[LDA (VWN)] Ca4N2HI (No. 166): calculated E_g^dir = 2.227 eV
[HSE06] ordered Ga0.5Al0.5Sb (No. 156), -1% uniaxial strain along [0001]: calculated E_g^dir = 0.758 eV, E_strained − E_unstrained = 1.017 meV atom⁻¹, uniaxial stress (+ tensile, − compressive) = -1.129 GPa
[HSE06] ordered In0.5Al0.5BP2 (No. 25): calculated E_g^dir = 1.208 eV
[B1WC] MgCO3 (P321): calculated E_g^dir = 6.891 eV
[LDA] barium silver selenide (BaAg2Se2) (No. 164), on the lattice of SrAg2Se2: calculated E_g^dir = 0.520 eV
[GGA-PBEsol] ScGe2GaSeS4 (No. 8), on the lattice of ScGe2SbSeS4: calculated E_g^dir = 0.868 eV
[DD-RSH-CAM] Ba3As2O8 (No. 166), on the lattice of Ba3Ta2O8: calculated E_g^dir = 8.071 eV
[HSE06] copper zinc scandium selenide (CuZnScSe3) (No. 8): calculated E_g^dir = 2.255 eV
[SCAN+rVV10] SrCaO4 (P2/c): calculated E_g^dir = 3.457 eV
[rMGGAC] ordered Mg0.5Zn0.5O (No. 59), -1.5% biaxial strain in the (100) plane: calculated E_g^dir = 3.961 eV [experimental value: Mg0.5Zn0.5O (alloy, P63mc): band gap = 4.5 eV (film)]
[CAM-B3LYP] AlCl2I (No. 12), on the lattice of GaCl2I: calculated E_g^dir = 7.829 eV
[HSE06@PBE] AlAsO4 (No. 82), on the lattice of AlPO4: calculated E_g^dir = 6.711 eV
[mTASK] PNO2Br6 (No. 12): calculated E_g^dir = 0.837 eV
[r²SCAN+D3(BJ)] osmium oxide (OsO4) (No. 121), at 2 GPa: calculated E_g^dir = 3.635 eV
[GW (G₀W₀@r²SCAN)] scandium sulfide (Sc2S3) (No. 167): calculated E_g^dir = 3.254 eV [experimental value: Sc2S3 (Fddd): band gap = 2.8 eV]
[MS-B86bl] hexagonal delafossite YCuO2, +1.6% uniaxial strain along [0001], other dimensions held: calculated E_g^dir = 2.883 eV